Computed values

Crystal	Space group	Case	Functional	Remark	Result	experiment
CO₂-I	-	+3% uniaxial strain along [110], other dimensions held	r²SCAN+rVV10	-	mean electron effective mass 0.71 m_e	-
Pb₄SSeTe₂	Pmm2, #25	-	GFN1-xTB (tight binding)	-	energy relative to the Pmmm order -68.12 meV/atom	-
Hf₂N₂Se	P6₃/mmc, #194	-0.8% biaxial strain in the (0001) plane	r²SCAN	-	lattice constant a 3.578 Å; lattice constant c 13.22 Å; density 10.51 g/cm³; mean distance to the nearest neighbour 2.264 Å; shortest distance from Hf to its first shell of neighbours 2.110 Å; longest distance from Hf to its first shell of neighbours 2.168 Å	-
pyrochlore Bi2Sn2O7	Fd-3m	-2% biaxial strain in the (110) plane	DD-r²SCANH	-	theoretical band gap 4.23 eV	unstrained Bi2Sn2O7 (phase not stated): optical gap 2.79 eV (powder, direct-transition Tauc plot, UV-vis diffuse reflectance)
MnFe intermetallic	P6mm, #183	-	MACE-MPA-0 (machine-learned potential)	-	energy relative to the P-3m1 order 77.14 meV/atom	-
cesium niobium sulfide (CsNbS₂)	P6̄m2, #187	-	MVS	-	hole mass (harmonic mean over directions) 0.461 m_e	-
cesium copper gold chloride (Cs₂CuAuCl₆)	I4/mmm, #139	-	GAM	-	mean electron effective mass 0.54 m_e	-
cadmium hafnium fluoride (CdHfF₆)	R3̄, #148	-	vdW-DF-cx	-	theoretical band gap 5.96 eV	-
CaC2-type BaO₂	-	-	PBEsol	-	bulk modulus 79 GPa	bulk modulus 105 GPa
strontium rhodium fluoride (SrRhF₆)	R3̄m, #166	-	PBEsol+DMFT	-	largest lasting moment of a d shell in the paramagnet 0.922 μB; largest instantaneous moment of a d shell 1.354 μB	-
CeIn2	Cmmm	-	PBEsol	doubtful	density of states within about 0.4 eV of the Fermi level 2.771 states/eV per atom	-
C₄H₅F₃O₃	P1̄, #2	at 6 GPa	rVV10	-	volume 7.8 Å³/atom	C4H5F3O3 (P-1) at ambient pressure: volume 9.98 Å³/atom (100 K, diffraction)